NiAgAl2 (R-3m)
functional: EAM (force field)
remark: doubtful: it relaxed to a cell whose proportions differ from the given one's by over 8%; without LO-TO splitting
highest phonon wavenumber at q = 0 (without LO–TO splitting): 279 cm-1

ordered W0.5Mo0.5N (P63/mmc), Ti_Mo center, 1-in-8 replacement
functional: GGA-PBE
length of lattice vector a: 2.863 angstrom
length of lattice vector c: 11.45 angstrom
average distance from the impurity site to the 6 nearest atoms: 2.216 angstrom
lattice volume change on a per-atom basis: -0.275 %

BiSbSe2Te (Cm), S_Se center (site 1 of 4), 1-in-12 replacement
functional: rev-vdW-DF2
calculated width of the largest electronic gap close to E_F: 0.347 eV
calculated E_gap (HOMO-LUMO): 0.347 eV
lab value: undoped BiSbSe2Te (tetradymite solid solution, R-3m): band gap 0.3 eV (77 K, scanning tunneling spectroscopy)

LiFeP (P4/nmm), neutral V_Li center, 24-atom supercell, referenced to the pure elements
functional: LDA
remark: doubtful: it includes the strain energy of another functional's geometry
formation energy: 1.82 eV

SnZnSe2 (R3m), isolated sheet, thickness 1 layer
functional: PBE+D3(BJ)
mean NN distance: 2.566 angstrom
thickness between the outermost atoms: 4.909 angstrom
length of lattice vector a: 3.996 angstrom

NaCuAs (P63/mmc), neutral V_As center, supercell of 24 atoms
functional: GGA-PBE
average outward displacement of the defect's nearest neighbors: 0.351 angstrom
largest atomic shift in the host crystal: 0.351 angstrom

In4TeSeS2 (P3m1), neutral Se vacancy, 32-atom cell, from the pure elements
functional: r2SCAN+rVV10
formation energy: 2.70 eV

HfSnSe2Te2 (Pm), isolated sheet, thickness 1 layer
functional: PBE+D3(BJ)
remark: doubtful
work function: 5.03 eV

ε-Ag3Sn (Pmmn)
functional: GGA-PBEsol
remark: doubtful: it includes the strain energy of another functional's geometry
formation energy: -0.03 eV/atom
lab value: formation enthalpy -16.7 kJ/mol (ε, 298 K, nominal composition Ag0.744Sn0.256, tin solution calorimetry)

MoRu4 (P-6m2), Co substituting for Ru (site 3 of 5), 12.5% Co
functional: revPBE
remark: doubtful
net spin magnetization integrated over the cell: 1.249 μ_B

InGaAsBi (R3m), Zn_In center, 1-in-7 replacement
functional: PET-MAD-S 1.6+D3(BJ) (machine-learned potential)
substitution energy: 0.27 eV

ThO2 (I4/mmm), Cl substituting for O, under -2% of biaxial strain in the (001) plane, 1 in 16
functional: GGA-PBEsol
substitution energy: 7.09 eV